Calculations on RbBaLaTi3O9 (#8) (gap: HSE06, wavelength: 1550, thickness: 500) with r2SCAN with independent particles and HSE06's gap, at 1550 nm yield a refractive index at 1550 nm (for photon energies below the direct gap) of 2.23 and a double refraction at 1550 nm (if that is longer than the direct-gap wavelength) of 0.053. Calculations on cubic perovskite CaMoO3 (Pm-3m) with DFT (r2SCAN) yield a maximum magnetic moment on an individual atom of 0.74 μ_B, a saturation magnetization of 0.00 T, a magnitude of the spin polarization at the Fermi level of 0.0 % and a FM stabilisation energy against the most favourable competing order of -84 meV per magnetic atom. Calculations on Tm6UO12 (#148) with DFT (r2SCAN) yield a bulk modulus of 158 GPa. Calculations on CsCdSb (#198) with DFT (r2SCAN) yield a ΔEf of -0.48 eV atom⁻¹. Calculations on NaNbO2 (#194) (temperature: 300, bands: hse06, carriers: holes, doping: 19) with phonons at Γ and the response to a field (r2SCAN) yield a static dielectric constant used in AMSET of 10.7 and an effective polar-optical-phonon (POP) energy of 59 meV. With r2SCAN+rVV10, we obtain for HgZnAsO4 (P-1) a density ρ of 6.85 g/cc, an energy above the lowest-energy combination of other phases of 9 meV atom⁻¹ and a cohesive energy per atom of 3.70 eV atom⁻¹. With DFT (r2SCAN), we obtain for tetragonal BaCN2 (remark: with a line 84% as strong at 226 cm⁻¹) a wavenumber of the most intense Raman band in the 120–400 cm⁻¹ region of 172 1/cm. With r2SCAN+rVV10, we obtain for KPdTlAs2 (#63) a ΔEf of -0.37 eV atom⁻¹. With DFT (r2SCAN), we obtain for Li3Al2 (#166) a lowest plasma energy Ep over electric-field directions of 5.23 eV, a planar-surface αs of 44 %, a plasmonic figure of merit −ε′/ε″ at 633 nm of 0.00, a reflectance (633 nm) of 49 %, a reflectance difference between polarizations at 633 nm of 14 points and a plasma frequency anisotropy ωp,mid/ωp,max along the principal axes of 1. Calculations on ScC (#63) with DFT (r2SCAN) yield a mean atomic volume of 12.9 Å³ per atom. With DFT (r2SCAN), we obtain for LiScAl2 (#225) a magnetic moment of 0.00 μ_B/atom. With HSE06 with spin-orbit coupling, we obtain for CuHgTaTe4 (#82) a spin–orbit lowering of the HSE06 gap Eg of 0.13 eV. With r2SCAN+rVV10, we obtain for RbGeBr3 (Pna21) a mean atomic volume of 33.9 Å³ per atom. When it is measured, the volume is 34.80 Å³/atom (diffraction). With r2SCAN+rVV10, we obtain for BaTe (Pm-3m) a magnetic moment of 0.00 μ_B/atom. With DFT (r2SCAN), we obtain for LiP5 (#36) a computed VBM–CBM gap of 0.07 eV. Calculations on VReO6 (#79) with hybrid DFT (HSE06) yield a computed VBM–CBM gap of 1.69 eV. Calculations on SmSnGe (Cmcm) with a learned potential, at 300 K with vibrations, on a structure that the potential relaxed and DFT didn't yield a finite-temperature volume V at 300 K (MLIP, vibrations included) of 24.47 Å³ per atom. With DFT (r2SCAN), we obtain for Cs2CdZrSe4 (#70) a magnetic moment of 0.00 μ_B/atom. Calculations on CaLu2S4 (C2/m) with DFT (r2SCAN) yield a ΔEf of -2.38 eV atom⁻¹. Calculations on PaAs2 (#129) with DFT (r2SCAN) yield a density ρ of 9.65 g/cc, an energy above the lowest-energy combination of other phases of -143 meV atom⁻¹, a cohesive energy per atom of 5.10 eV atom⁻¹ and a DOS at the Fermi level of 0.61 per eV per atom. With DFT (r2SCAN), we obtain for orthorhombic MgGeN2 an electron effective mass for density of states calculations of 0.26 mₑ, a minimum directional electron effective mass of 0.26 mₑ, a largest principal value of the conduction-band effective mass tensor of 0.28 mₑ, a CB to CB+1 separation ΔE at the CBM k-point of 2.39 eV, a valence-band DOS effective mass of 1.65 mₑ and a hole effective mass in the lightest direction of 0.48 mₑ. Calculations on CoNi2Be2Si2 (#166) with DFT (r2SCAN) yield a mean atomic volume of 10.4 Å³ per atom. With r2SCAN+U, we obtain for NiMnF6 (#148) a lowest Γ-point optical phonon frequency across both magnetic orders of 144 1/cm and a spin-phonon shift at the Brillouin zone centre of 5 1/cm. Calculations on RbLiBe2F6 (#1) with hybrid DFT (HSE06) yield a computed VBM–CBM gap of 10.01 eV.